First-principles data

## Rh2O3(II)-type Fe2O3 (Pbcn)
r2SCAN+U results
cell volume per atom: 9.9 Å^3/atom
lab value: Fe2O3 (R-3c): volume = 10.04 Å³/atom (diffraction)

## BeGeP2 (Pmma)
r2SCAN results
cell volume per atom: 17.5 Å^3/atom

## LuRh2In (Fm-3m)
r2SCAN results
cell volume per atom: 17.3 Å^3/atom

## AgInGeTe4 (I-4)
r2SCAN results
cell volume per atom: 34.6 Å^3/atom

## Mg6NbO8 (magnesium niobium oxide) (Cmmm)
r2SCAN results
cell volume per atom: 10.2 Å^3/atom

## Tl2Te2O7 (P1)
r2SCAN results
cell volume per atom: 14.7 Å^3/atom

## Pt3GeO8 (P2/m)
HSE06 results
cell volume per atom: 10.3 Å^3/atom

## Th4Fe3H22 (P-43m)
r2SCAN results
cell volume per atom: 9.5 Å^3/atom

## intermetallic Ca2Pt9Ga8 (R-3m)
r2SCAN results
cell volume per atom: 16.9 Å^3/atom

## Y3InN4 (Pm-3m)
r2SCAN results
cell volume per atom: 14.2 Å^3/atom

## Na2PtGe3 (P63/mmc)
r2SCAN results
cell volume per atom: 18.1 Å^3/atom

## CuBO2 (I-4m2)
r2SCAN results
cell volume per atom: 8.5 Å^3/atom